With DFT (r2SCAN), we obtain for HfSn2 in P6222 (+2.4% biaxial strain in the (0001) plane, other dimensions held) a mean nearest-neighbour distance of 3.016 Å, a shortest Sn–neighbor distance in the first coordination shell of 3.016 Å and a maximum distance from Sn to its first-shell neighbors of 3.282 Å. Calculations on ZrPtSe4 in P2/m (at 6 GPa) with PBE+D3(BJ) yield a theoretical energy gap of 0.00 eV. Measurements on PtS2 (P-3m1) find a = 3.537 Å (CdI2 type) and a density of 7.66 g/cm³ (hexagonal, powder). Calculations on platinum disulfide (PtS2) in P-3m1 with PBE+D3(BJ) yield a unit-cell parameter a of 3.579 Å, a c of 4.674 Å, a density of 8.302 g/cc, a mean nearest-neighbour distance of 2.392 Å, a shortest Pt–neighbor distance in the first coordination shell of 2.392 Å and a maximum distance from Pt to its first-shell neighbors of 2.392 Å. Calculations on LiMnO2 in P2/c (+3% shear strain between [001] and [010]) with DFT-PBE (remark: doubtful: the differences between the cells may be largely numerical noise or rounding) yield a directional harmonic mean hole mass ⟨1/mh*⟩⁻¹ of 0.858 mₑ. With DFT-PBE, we obtain for a 2D slab of MnPO3 (remark: not the ground state) an ionisation energy of 6.69 eV. Calculations on CaAg2GeO4 in I-42m (+0.8% uniaxial strain along [100]) with DFT-PBEsol yield a theoretical lowest direct bandgap of 0.331 eV. When unstrained ZnSiO3 (C2/c) is measured, the volume is 11.05 Å³/atom (diffraction). Calculations on ZnSiO3 in Cm (+2% biaxial strain in the (001) plane) with rigid-ion Morse (force field) yield a volume of 10.3 Å^3/atom. With DFT-PBE, we obtain for AlGa2As3 in P3m1 a single-crystal elastic constant C33 of 132.1 GPa and a single-crystal elastic constant C44 of 35.76 GPa. With GFN1-xTB (tight binding), we obtain for AlGa3In4N8 in Pm (under biaxial strain of -2% in the (001) plane) a strain energy of 4.899 meV/atom and a direction-averaged in-plane stress σip (positive for tension) of -2.697 GPa. Calculations on V2Na2O3S3 in R3m with DFT-PBEsol yield a theoretical energy gap of 0.00 eV. Calculations on Cd2MgZnTe4 in C2 with DFT-PBE yield a volume of 34.0 Å^3/atom. With SevenNet-l3i5 (machine-learned potential), we obtain for Pt2As in P4/nmm (remark: doubtful: it relaxed to a cell whose proportions differ from the given one's by over 8%) a lowest q = 0 optical phonon frequency ν_opt (minus sign if imaginary) of -50.45 cm-1. Calculations on KRb2AsF6 in Fm-3m (in the Rb2KInF6 lattice) with AM05 yield a theoretical energy gap of 4.57 eV. Calculations on Ti2CoNiGe2 in Pmn21 (+2.4% biaxial strain in the (001) plane, other dimensions held) with DFT (r2SCAN) yield a density of states within about 0.4 eV of the Fermi energy of 0.704 states/eV per atom. Calculations on Mo2SSe3 in P3m1 (under biaxial strain of -0.75% in the (0001) plane) with PBE+D3(BJ) (remark: doubtful) yield a direction-averaged optical dielectric constant of 14.05 and a mean long-wavelength refractive index of 3.748. Calculations on TiHfSi2 in P2_1/m (+1.6% biaxial (001) strain at constant perpendicular cell length) with CHGNet 0.3.0 (machine-learned potential) yield a strain energy of 7.322 meV/atom and a direction-averaged in-plane stress σip (positive for tension) of 4.487 GPa. In the lab, FeCl2 (R-3m) shows a formation enthalpy of -341.8 kJ/mol (298 K, review of thermochemical data). Calculations on 1T-FeCl2 in P-3m1 with rev-vdW-DF2 yield a ΔEf of -0.84 eV atom⁻¹. With SevenNet-0 (machine-learned potential), we obtain for Hf2VTiSi4 in Pm a volume of 15.8 Å^3/atom. Calculations on alpha-aluminum hydride (+2% strain applied along the [0001] axis) with DFT (r2SCAN) (remark: without LO-TO splitting) yield a highest-frequency Γ mode without LO–TO splitting of 2038 cm-1. Calculations on Cd4SrBaSi4 in Cm (+3% biaxial (001) strain at constant perpendicular cell length) with DFT-PBEsol yield a mean nearest-neighbour distance of 2.780 Å, a shortest Si–neighbor distance in the first coordination shell of 2.504 Å and a maximum distance from Si to its first-shell neighbors of 2.840 Å. Calculations on cubic perovskite lead metastannate with DFT-PBE yield an effective mass of electrons of 0.19 mₑ. With DFT (r2SCAN), we obtain for MoZrN2 in P-6m2 (+3% biaxial (0001) strain at constant perpendicular cell length) a theoretical energy gap of 0.00 eV. With DFT-PBE, we obtain for fcc iridium in Fm-3m (15 GPa) a density of states within about 0.2 eV of the Fermi energy of 0.908 states/eV per atom and a mean Fermi speed of 7.971 10⁵ m/s. Calculations on a 2D slab of Hf2S3Se (uniaxially strained in-plane by +0.75%, normal to a shortest lattice vector) with DFT-PBE yield an E_vac − E_CBM of 5.07 eV.